Simulation summary

Zr$_{2}$SnGeO$_{8}$ [Cmmm] by PBEsol => V/N 11.8 Å^3/atom
Sn$_{2}$F$_{3}$Cl [Cmcm] by r2SCAN+SOC => V/N 21.1 Å^3/atom; vs experiment: Sn2F3Cl (P212121): volume = 20.39 Å³/atom (diffraction)
TlHgRhI$_{6}$ [P312] by r2SCAN-L => V/N 40.2 Å^3/atom
Ti6Si2As [P-62m] by PBEsol => V/N 15.4 Å^3/atom
ZnSiSbAs [I2$_{1}$2$_{1}$2$_{1}$] by r²SCAN => V/N 24.4 Å^3/atom
La3TlC [Pm-3m] by LAK => V/N 30.3 Å^3/atom
ScLiO$_{2}$ [R$\bar{3}$m] by LDA => V/N 12.0 Å^3/atom
LaAlF$_{6}$ [Fm$\bar{3}$m] by AM05 => V/N 18.0 Å^3/atom
Ti$_{3}$Ir$_{2}$PdAl$_{3}$ [P$\bar{6}$2m] by BLYP => V/N 16.1 Å^3/atom
AuSb$_{2}$ [Pnnm] by HSE06 => V/N 26.3 Å^3/atom; vs experiment: AuSb2 (Fm-3m): volume = 24.57 Å³/atom (diffraction)
YZn2Ge [P4/mmm] by PET-OMAD-S (machine-learned potential) => V/N 18.2 Å^3/atom
ordered Ga$_{0.25}$Al$_{0.75}$Sb [R3m] by SCAN+rVV10 => V/N 29.1 Å^3/atom